- MgRhZn (Pm): HSE06 mean atomic volume 15.0 A^3/atom
- In2GaAlP4 (P3m1): r2SCAN+rVV10 mean atomic volume 22.8 A^3/atom
- tetragonal FrInO<sub>2</sub> (#122), uniaxial [100] strain of +2%: r2SCAN mean atomic volume 22.0 A^3/atom
- orthorhombic strontium orthostannate (#64), under 10 GPa pressure: rigid-ion Morse (force field) (remark: doubtful) mean atomic volume 13.9 A^3/atom
- tetragonal La<sub>2</sub>CuO<sub>2</sub> (#139): SevenNet-l3i5 (machine-learned potential) mean atomic volume 22.8 A^3/atom
- tetragonal ordered Sc<sub>0.875</sub>Ga<sub>0.125</sub>N (#123): PBE0 mean atomic volume 11.1 A^3/atom
- hexagonal Pt<sub>5</sub>In (#189), +0.8% (0001) biaxial strain: mBEEF mean atomic volume 15.5 A^3/atom
- rhombohedral Si<sub>3</sub>C (#160), under 10 GPa pressure: LDA mean atomic volume 13.0 A^3/atom
- tetragonal Eu<sub>3</sub>CaMg<sub>2</sub> (#123): PBEsol mean atomic volume 33.8 A^3/atom
- orthorhombic ordered W<sub>0.75</sub>Mo<sub>0.25</sub>O<sub>2</sub> (#25): rVV10 mean atomic volume 11.7 A^3/atom
- orthorhombic CaLaNiCu (#38), uniaxial [001] strain of -4.5%: PET-OMAD-S (machine-learned potential) (remark: doubtful: it relaxed to a cell whose proportions differ from the given one's by over 8%) mean atomic volume 21.7 A^3/atom
- orthorhombic HgZn<sub>2</sub>S<sub>2</sub>Se (#44): SevenNet-l3i5 (machine-learned potential) mean atomic volume 23.3 A^3/atom
- pyrite-type PtSb2 (Pa-3): N12 mean atomic volume 22.2 A^3/atom; vs experimental value: volume 22.28 Å³/atom (diffraction)
- CdIn2S4 (I4/m): mBEEF mean atomic volume 27.7 A^3/atom; vs experimental value: CdIn2S4 (Fd-3m): volume 22.48 Å³/atom (diffraction)
- Pb2Cd2SeTe3 (Pm): PBEsol mean atomic volume 33.4 A^3/atom
- orthorhombic Pd<sub>4</sub>Sn (#65): r2SCAN+rVV10 mean atomic volume 17.1 A^3/atom
- tetragonal calcium diazenide (#139): MS-B86bl mean atomic volume 13.3 A^3/atom
- Zn5MgS6 (C2/m): SevenNet-0 (machine-learned potential) mean atomic volume 16.9 A^3/atom
- Ga2PSb (R3m), +2.4% uniaxial strain along [0001]: PET-MAD-S 1.6 (machine-learned potential) mean atomic volume 24.8 A^3/atom
- Ba2Cd3AuGe4 (C222): LDA mean atomic volume 22.7 A^3/atom
- orthorhombic Ca<sub>6</sub>Cu<sub>2</sub>AuBi<sub>3</sub> (#71): vdW-DF3-opt2 mean atomic volume 26.1 A^3/atom
- tetragonal LaIrGe<sub>3</sub> (#107): N12 mean atomic volume 19.2 A^3/atom
- tetragonal BeMgSn<sub>2</sub>As<sub>4</sub> (#121): r2SCAN mean atomic volume 24.7 A^3/atom
- PdZn5 (P2/m): r2SCAN+SOC mean atomic volume 13.9 A^3/atom
- InGaPBi (P3m1): HSE06 mean atomic volume 28.6 A^3/atom
- Ti3InN (Pm-3m): PET-OMat-S (machine-learned potential) mean atomic volume 14.9 A^3/atom
- tetragonal ordered Mg<sub>0.4</sub>Cd<sub>0.6</sub>Te (#119): r2SCAN+D4 mean atomic volume 34.2 A^3/atom
- alpha-tin, under 1 GPa pressure: r2SCAN mean atomic volume 34.6 A^3/atom; vs experimental value: Sn (Fd-3m) at ambient pressure: volume 34.19 Å³/atom (diffraction)
- CaAuZn2Ge (I4mm): optB88-vdW mean atomic volume 19.8 A^3/atom
- Hf2GaAl3 (R-3m): r2SCAN+SOC mean atomic volume 16.9 A^3/atom
- Cd2Hg2ZnTe5 (R3m): r2SCAN mean atomic volume 34.0 A^3/atom
- TiAg4GeS6 (P1): PET-OMAD-S (machine-learned potential) mean atomic volume 21.4 A^3/atom